DFT results

Within PET-OMAD-S (machine-learned potential), Pb3C2Ge (P3m1) is found to have a lowest optical phonon frequency at Γ (imaginary shown as negative) of 30.31 1/cm.
Ta2W2CN3 (Imm2) was studied in WC, where its DOS within ~0.2 eV of EF equals 0.266 states/eV per atom.
Within BLYP, CoCuHg2 (P4/mmm) is found to have a DOS within ~0.2 eV of EF of 1.004 states/eV per atom, an average Fermi velocity of 2.944 10⁵ m/s, a DOS spin polarization near EF of -60.75 % and a maximum spin magnetic moment on a single atom of 1.240 Bohr magnetons.
Within PET-OMAD-S+D3(BJ) (machine-learned potential), Al2SeS (P-6m2) (-2.25% biaxial strain in the (0001) plane, other dimensions held) (remark: without LO-TO splitting) is found to have an ω_max(Γ) of 500 1/cm.
Within DFT-LDA, Ni4GeSi3 (Amm2) (+0.75% biaxial strain in the (001) plane) is found to have a DOS within ~0.2 eV of EF of 0.278 states/eV per atom, a total energy per atom referenced to zero strain of 1.249 meV atom⁻¹ and a ⟨σ∥⟩ (tension positive) of 2.362 GPa.
InGaAs2 (P-4m2) (on the lattice of InGaSb2) was studied in GGA-PBEsol, where its G_Hill equals 23.52 GPa, its Hill-averaged Young's modulus equals 48.55 GPa, its elastic tensor component C11 equals 49.90 GPa, its elastic tensor component C12 equals -2.85 GPa, its elastic tensor component C13 equals 4.21 GPa and its elastic tensor component C33 equals 44.68 GPa.
Within GGA-PBE, Sr2MnTeO6 (C2/m) is found to have a net magnetization of 0.50 Bohr magnetons per atom.
Cs2IBr (P4/mmm) was studied in RPBE, where its calculated electronic band gap equals 3.94 eV.
ZrTa8AlC6 (P-6m2) (+0.8% biaxial strain in the (0001) plane) was studied in SevenNet-l3i5 (machine-learned potential), where its total energy per atom referenced to zero strain equals 1.740 meV atom⁻¹ and its ⟨σ∥⟩ (tension positive) equals 2.569 GPa.
SbAgSn2In2 (P-6m2) was studied in GGA-PBEsol (remark: doubtful: the k-mesh, or the interpolation on it, may be too coarse), where its DOS within ~0.2 eV of EF equals 0.374 states/eV per atom.
Within PW91, LiCo7O8 (R-3m) (remark: doubtful) is found to have a DOS within ~0.4 eV of EF of 1.199 states/eV per atom and a DOS spin polarization near EF of -9.03 %.
MgTiO3 (C2/m) was studied in HSE06 hybrid DFT, where its calculated min. direct gap equals 5.589 eV. Measurements on MgTiO3 (geikielite, R-3) find a band gap of 3.7 eV.
Within GGA-PBEsol, La2TiMnS6 (Fm-3m) is found to have a DOS within ~0.2 eV of EF of 0.429 states/eV per atom, a DOS spin polarization near EF of -18.06 % and a maximum spin magnetic moment on a single atom of 2.688 Bohr magnetons.
MoTiSe3Te (P21/m) was studied in DFT-LDA, where its volume equals 21.0 Å3/atom.
Within rSCAN, BaSrMn2O6 (P4/mmm) (on the lattice of BaSrTa2O6) is found to have a density of states at the Fermi level of 0.358 states/eV per atom, a DOS spin polarization near EF of -32.98 % and a maximum spin magnetic moment on a single atom of 3.175 Bohr magnetons.
Within GGA-PBE, Pt8In2Te (P4/mmm) (-4.5% biaxial strain in the (001) plane, other dimensions held) is found to have a DOS within ~0.4 eV of EF of 0.359 states/eV per atom.
sc As was studied in r2SCAN meta-GGA, where its volume equals 19.7 Å3/atom. Experimentally, As (R-3m) has a volume of 21.33 Å³/atom (78 K, diffraction).
Within PBE+D3(BJ), NbW2MoSe8 (Pmm2) is found to have a largest W–ligand distance in the first coordination shell of 2.543 Å.
WRuO4 (Cmmm) (+2% biaxial strain in the (010) plane) was studied in GGA-PBE, where its calculated electronic band gap equals 0.00 eV.
Within r2SCAN meta-GGA, CuZr (Pm-3m) (+2% biaxial strain in the (111) plane) is found to have a DOS within ~0.2 eV of EF of 1.389 states/eV per atom and an average Fermi velocity of 2.883 10⁵ m/s.
Within HSE06@PBE, InGa3Al2N6 (Cm) (+0.75% biaxial strain in the (001) plane) is found to have a calculated electronic band gap of 2.77 eV.
Al5NP4 (Imm2) (+1.6% uniaxial strain along [010]) was studied in SCAN, where its calculated min. direct gap equals 0.876 eV.
Mo4SSeTe6 (Pm) (+0.5% uniaxial strain along [010]) was studied in r2SCAN+D3(BJ), where its hole effective mass mh* harmonically averaged over directions equals 1.312 m_e, its total energy per atom referenced to zero strain equals 0.212 meV atom⁻¹ and its uniaxial stress σ (positive in tension) equals 0.663 GPa.
An isolated sheet of Al4N3Cl3 (on the lattice of Ga4N3Cl3) was studied in DFT-LDA, where its effective mass of electrons equals 0.45 m_e.
Fe2Ni2O (Cmmm) (-1.5% uniaxial strain along [001]) was studied in GGA-PBEsol, where its calculated electronic band gap equals 0.00 eV.
Within DFT-LDA, an isolated sheet of VTaAs2Br2 is found to have a DOS within ~0.2 eV of EF of 1.079 states/eV per atom and a maximum spin magnetic moment on a single atom of 0.000 Bohr magnetons.
TaNbC2 (Pmm2) was studied in GGA-PBEsol, where its crystallographic density Dx equals 10.90 g/cm3, its mean nearest-neighbour distance equals 2.253 Å, its a equals 2.857 Å, its length of lattice vector b equals 3.027 Å, its cell length c equals 5.244 Å and its ⟨d⟩ from the C site to its 6 NNs equals 2.258 Å.
MnFeGe2 (P6/mmm) (+0.5% biaxial strain in the (0001) plane) was studied in PET-OMat-S (machine-learned potential), where its volume equals 14.9 Å3/atom.
Ta2O5 (Cmmm) (+1.5% uniaxial strain along [100]) was studied in GGA-PBEsol (remark: doubtful), where its effective mass of electrons equals 0.39 m_e.
TiSiO4 (Cmmm) (+2.4% uniaxial strain along [100]) was studied in GGA-PBE, where its volume equals 9.5 Å3/atom.
LaScB2O6 (R-3) was studied in r2SCAN meta-GGA, where its a equals 4.983 Å, its cell length c equals 16.52 Å, its crystallographic density Dx equals 4.227 g/cm3, its mean nearest-neighbour distance equals 1.561 Å, its shortest Sc–X distance (X in the first shell) equals 2.113 Å and its largest Sc–ligand distance in the first coordination shell equals 2.113 Å.
Within HSE06 hybrid DFT, an isolated sheet of SnGeO4 (+1.6% uniaxial strain along a shortest lattice vector) is found to have a calculated electronic band gap of 4.51 eV.